When ordered Ge0.375Si0.625 (R3m) (+1.6% uniaxial strain along [0001], other dimensions held) is calculated with Tersoff (force field) (remark: without LO-TO splitting), the highest optical phonon frequency at Γ is 504 cm-1.
When Sc2TiPt3 (Immm) is calculated with HSE06 (remark: without LO-TO splitting), the highest optical phonon frequency at Γ is 280 cm-1.
When BaLaZn2Si2 (P-3m1) (-1% biaxial strain in the (0001) plane) is calculated with PBEsol (remark: without LO-TO splitting), the highest optical phonon frequency at Γ is 320 cm-1.
We ran PBEsol on WTi2MoC4 (R3m) (remark: without LO-TO splitting) and found that its highest optical phonon frequency at Γ is 713 cm-1.
When Li2BeSiSe4 (I-4) is calculated with PBEsol (remark: without LO-TO splitting), the highest optical phonon frequency at Γ is 494 cm-1.
We ran PET-MAD-S 1.6 (machine-learned potential) on ordered Sn0.5Si0.5P (I-42d) (remark: without LO-TO splitting) and found that its highest optical phonon frequency at Γ is 484 cm-1.
When magnesium germanium diarsenide (MgGeAs2) (Pna21) is calculated with PET-MAD-S 1.6 (machine-learned potential) (remark: without LO-TO splitting), the highest optical phonon frequency at Γ is 296 cm-1.
When In2SnPb (I-4m2) (-1% uniaxial strain along [010]) is calculated with PET-OMAD-S (machine-learned potential) (remark: doubtful: it relaxed to a cell whose proportions differ from the given one's by over 8%; without LO-TO splitting), the highest optical phonon frequency at Γ is 92 cm-1.
We ran PBEsol on AlBP2 (R3m) (+2% uniaxial strain along [0001], other dimensions held) (remark: without LO-TO splitting) and found that its highest optical phonon frequency at Γ is 681 cm-1.
When MgBe5S2Te4 (P3m1) (+1.5% uniaxial strain along [0001]) is calculated with CHGNet 0.3.0+D3(BJ) (machine-learned potential) (remark: without LO-TO splitting), the highest optical phonon frequency at Γ is 692 cm-1.
We ran r2SCAN on Ir5Si (Cmmm) (on the lattice of Co5Si) (remark: without LO-TO splitting) and found that its highest optical phonon frequency at Γ is 471 cm-1.
We ran SevenNet-0+D3(BJ) (machine-learned potential) on YLuPSbO8 (I-4m2) (remark: without LO-TO splitting) and found that its highest optical phonon frequency at Γ is 988 cm-1.
When ordered Hf0.5Ti0.5IrAgGa (P-4m2) is calculated with PBEsol (remark: without LO-TO splitting), the highest optical phonon frequency at Γ is 251 cm-1.
We ran PBEsol on Cs2NaAsBr2Cl4 (I4/mmm) (remark: without LO-TO splitting) and found that its highest optical phonon frequency at Γ is 257 cm-1.
When Y2Cu2Te (P-6m2) is calculated with r2SCAN (remark: without LO-TO splitting), the highest optical phonon frequency at Γ is 231 cm-1.
When K2CdF6 (Fm-3m) is calculated with PET-MAD-S 1.6 (machine-learned potential) (remark: without LO-TO splitting), the highest optical phonon frequency at Γ is 495 cm-1.
We ran rVV10 on lithium iodide (LiI) (P-3m1) (remark: without LO-TO splitting) and found that its highest optical phonon frequency at Γ is 290 cm-1. In experiments on LiI (Fm-3m), the highest zone-centre phonon is 144 cm⁻¹ (film, far-infrared transmission).
When HfTaN (P3m1) is calculated with PBEsol (remark: without LO-TO splitting), the highest optical phonon frequency at Γ is 544 cm-1.
We ran HSE06 on ordered In0.25Al0.75As (Pmm2) (remark: without LO-TO splitting) and found that its highest optical phonon frequency at Γ is 379 cm-1.
We ran PBEsol on ordered In0.75Ga0.25P0.25Sb0.75 (R3m) (at 1 GPa) (remark: without LO-TO splitting) and found that its highest optical phonon frequency at Γ is 302 cm-1.
When chalcopyrite BeGeN2 is calculated with PBEsol (remark: without LO-TO splitting), the highest optical phonon frequency at Γ is 761 cm-1.
We ran HSE06 on MnIn2 (P4/mmm) (remark: without LO-TO splitting) and found that its highest optical phonon frequency at Γ is 208 cm-1.
We ran PBEsol on rock-salt hafnium mononitride (+3.6% shear strain between [110] and [001]) (remark: without LO-TO splitting) and found that its highest optical phonon frequency at Γ is 505 cm-1.
When strontium thioindate (SrIn2S4) (I422) is calculated with r²SCAN+D3(BJ)-ATM (remark: without LO-TO splitting), the highest optical phonon frequency at Γ is 360 cm-1.
We ran PBEsol on PdAl2 (Fm-3m) (remark: without LO-TO splitting) and found that its highest optical phonon frequency at Γ is 283 cm-1.
When 2H-tungsten(IV) selenide (+1.5% shear strain between [11-20] and [0001]) is calculated with rVV10 (remark: without LO-TO splitting), the highest optical phonon frequency at Γ is 290 cm-1. Experiment gives unstrained WSe2 (P63/mmc) a highest zone-centre phonon of 310 cm⁻¹ (resonant Raman scattering).
We ran r2SCAN on VCo3S4 (P-43m) (remark: without LO-TO splitting) and found that its highest optical phonon frequency at Γ is 472 cm-1.
When AuNi3 (Pm-3m) is calculated with HSE06 (remark: without LO-TO splitting), the highest optical phonon frequency at Γ is 256 cm-1.
When MgBeZn4Se6 (P3m1) is calculated with PBEsol (remark: without LO-TO splitting), the highest optical phonon frequency at Γ is 526 cm-1.
We ran PBEsol on As5AlN3P3 (P3m1) (remark: without LO-TO splitting) and found that its highest optical phonon frequency at Γ is 595 cm-1.
When ordered Sn0.2Ge0.8 (R3m) (+1.6% uniaxial strain along [0001]) is calculated with PET-OMat-S (machine-learned potential) (remark: without LO-TO splitting), the highest optical phonon frequency at Γ is 258 cm-1.
We ran r2SCAN on Ti2MoWGe4Si4 (C222) (remark: without LO-TO splitting) and found that its highest optical phonon frequency at Γ is 398 cm-1.